Calculated properties

compound, space group, method, remark, E_f [eV per atom], expt.
monoclinic La4Ga4O4Se3S5, "Pm, monoclinic", r2SCAN, -, -2.11, -
cubic HfRuAl2, "F-43m, cubic", vdW-DF3-opt1, -, -0.48, -
M'-YTaO4, P2/c, r2SCAN+rVV10, doubtful: it includes the strain energy of another functional's geometry, -3.66, "formation enthalpy -2067 kJ/mol (M' monoclinic, powder, 298 K, oxide melt solution calorimetry with literature oxide enthalpies)"
hexagonal BaAgGe, "P-6m2, hexagonal", OFR2, -, -0.43, -
Ge2C3, R3m, PBEsol, -, 0.71, -
cubic TiRhP, "F-43m, cubic", HSE06, doubtful: it includes the strain energy of another functional's geometry, -1.22, -
CaPb2SnTe4, P2/m, PBEsol, -, -0.66, -
MgPb4Se5, R3m, SCAN+rVV10, doubtful: it includes the strain energy of another functional's geometry, -0.54, -
monoclinic Rb2LaBiTe2S2, "P2/m, monoclinic", r2SCAN, -, -1.36, -
tetragonal CsMg4Bi3, "P4/mmm, tetragonal", rSCAN, -, -0.47, -
orthorhombic Nb5Si, "Cmmm, orthorhombic", PET-OMAD-S (machine-learned potential), -, -0.21, -
tetragonal Ti2NiPd, "P4mm, tetragonal", PBEsol, -, -0.42, -
Al4PAs2Sb, P-42m, HSE06, doubtful: it includes the strain energy of another functional's geometry, -0.53, -
InAlGa2Sb3As, Pm, PBEsol, -, -0.10, -
orthorhombic ordered Ga0.5Al0.5P0.75Sb0.25, "Cmm2, orthorhombic", r2SCAN+SOC, -, -0.47, -
CaMg5P4, P-3m1, LDA, -, -0.85, -